DFT results

InGaNAs [Pmm2] by r2SCAN+D3(BJ) → computed VBM–CBM gap 0.00 eV
beta-copper(I) tetraiodomercurate(II) [I-42m], +2.4% biaxial strain in the (100) plane by GFN1-xTB (tight binding) → computed VBM–CBM gap 2.84 eV; vs experimental value: Cu2HgI4 (I-42m): band gap = 1.96 eV (film, optical measurement)
monoclinic ordered Mg0.5Zn0.5O [Cm], -3% biaxial strain in the (001) plane, other dimensions held by DFT-PBEsol → computed VBM–CBM gap 1.78 eV; vs experimental value: Mg0.5Zn0.5O (alloy): band gap = 4.5 eV (film, metastable solid solution)
tetragonal AlGa2P3 [I-4m2] by GW (G0W0 from PBE) → computed VBM–CBM gap 2.20 eV
orthorhombic ordered Mg0.75Hg0.25S0.25Te0.75 [Pmm2] by B3LYP → computed VBM–CBM gap 2.32 eV
4H-silicon carbide [P63mc], +2.4% biaxial strain in the (0001) plane by GW (G0W0 from PBEsol) → computed VBM–CBM gap 2.88 eV; vs experimental value: unstrained SiC (4H, P63mc): band gap = 3.26 eV (below 5 K)
ZnGa2 [P4/mmm], on the lattice of CuGa2 by DFT (LDA) → computed VBM–CBM gap 0.00 eV
SnBiSbSe4 [I-4m2] by WC → computed VBM–CBM gap 0.00 eV
Zn2SeTe [Pmmm] by HSEsol → computed VBM–CBM gap 0.00 eV; vs experimental value: ZnSe0.5Te0.5 (alloy, F-43m): band gap = 2.12 eV
hexagonal PbBeS2 [P-6m2] by DFT-HSE06 → computed VBM–CBM gap 1.68 eV
trigonal ordered AlAs0.5Sb0.5 [P3m1], -1% biaxial strain in the (0001) plane by DFT-PBEsol → computed VBM–CBM gap 0.33 eV
Mg3Zn5S7Se [P3m1], +2% biaxial strain in the (11-20) plane, other dimensions held by PW91 → computed VBM–CBM gap 1.56 eV
KGdSeTe [R3m], +2.25% biaxial strain in the (0001) plane, other dimensions held by DFT-PBE → computed VBM–CBM gap 0.83 eV
monoclinic ordered Sn0.75Ge0.25O2 [P2], +1% uniaxial strain along [010] by HSE06@PBE → computed VBM–CBM gap 3.00 eV
hexagonal Fe3GeS4O [P-6m2], +2.4% biaxial strain in the (0001) plane by DFT-HSE06 → computed VBM–CBM gap 0.00 eV
rhombohedral Bi2Se3 [R-3m], +0.8% biaxial strain in the (0001) plane by HSE06@PBE → computed VBM–CBM gap 0.48 eV; vs experimental value: unstrained Bi2Se3 (tetradymite, R-3m): band gap = 0.27 eV (298 K)